Computed values

Compound, Space group, Functional, Remark, Maximum zone-center phonon frequency (no LO-TO splitting) [cm^-1], measured
two-layer pseudowollastonite (CaSiO3), C2/c, HSE06, without LO-TO splitting, 1178, -
ZrRb2F6, "P-3m1, #164", r2SCAN+rVV10, without LO-TO splitting, 582, -
V2AlTlO8, "C2/m, #12", r2SCAN, without LO-TO splitting, 973, -
YCs3F6, "I4/mmm, #139", r2SCAN+rVV10, without LO-TO splitting, 504, -
ZnNaP, "P4/nmm, #129", HSE06, without LO-TO splitting, 299, -
Tl3PO4, "P63, #173", r2SCAN, without LO-TO splitting, 1010, -
AlGaNa2Si2O8, "P21, #4", r2SCAN, without LO-TO splitting, 1086, -
orthorhombic NbO5P, "Pnma, #62", r2SCAN, without LO-TO splitting, 1220, -
zircon-type NbBO4, -, r2SCAN, without LO-TO splitting, 986, -
LiAsTe2, "C2/c, #15", r2SCAN+rVV10, without LO-TO splitting, 233, -
Sc2C3N6, "R-3c, #167", r2SCAN, without LO-TO splitting, 2279, -
PbPtO2, Imma, r2SCAN, without LO-TO splitting, 596, -
Li2SiN2, "I-42d, #122", r2SCAN, without LO-TO splitting, 892, -
Sr2ScSbO6, Fm-3m, r2SCAN+rVV10, without LO-TO splitting, 834, -
InLa3S6, "Pnn2, #34", r2SCAN, without LO-TO splitting, 369, -
SrB2O4, "R-3, #148", r2SCAN+rVV10, without LO-TO splitting, 1573, -
half-Heusler SnPdZr, -, r2SCAN, without LO-TO splitting, 195, -
scheelite-type YAsO4, -, r2SCAN, without LO-TO splitting, 828, YAsO4 (I41/amd): highest zone-centre phonon = 896 cm⁻¹ (Raman)
ScKCl4, "Cmcm, #63", r2SCAN+rVV10, without LO-TO splitting, 349, -
YLaK2O4, "C2/m, #12", r2SCAN, without LO-TO splitting, 476, -
TaO2(ClO2), P21, PBEsol, without LO-TO splitting, 931, -
Cs2PdP2, Cmcm, r2SCAN+rVV10, without LO-TO splitting, 504, -
Ca3P2, "P-3m1, #164", r2SCAN, without LO-TO splitting, 280, -
Li6Zr4S11, C2/m, r2SCAN, without LO-TO splitting, 381, -